| formula | symmetry | system | method | theoretical E_g [eV] | expt. |
|---|---|---|---|---|---|
| RhYZn | - | (10-10)-oriented slab, about 12 Å thick (on the ordered crystal's own axes), with Co for the outermost Rh | HSE06 | 0.00 | - |
| ZrSSe | Pmn21 | sheet, 5 layers | rVV10 | 0.52 | bulk ZrSSe (alloy, P-3m1): band gap 1.32 eV (optical absorption) |
| PtTe5 | Cmmm | - | HSE06 | 0.00 | - |
| Pd2V | Immm | - | HISS | 0.00 | - |
| BaMnP | P4/nmm | (1 0 0) slab, 5.7 Å film | GGA-PBEsol | 0.00 | - |
| HfZr2Ti3Sn3 | Amm2 | - | r²SCAN+SOC | 0.00 | - |
| bismuth(III) fluoride (BiF3) | Cmcm | (1 1 0) slab, 13.7 Å film | r²SCAN | 5.29 | - |
| t-hafnium dioxide | - | - | GGA-PBEsol | 4.58 | HfO2 (phase not stated): band gap 6.0 eV |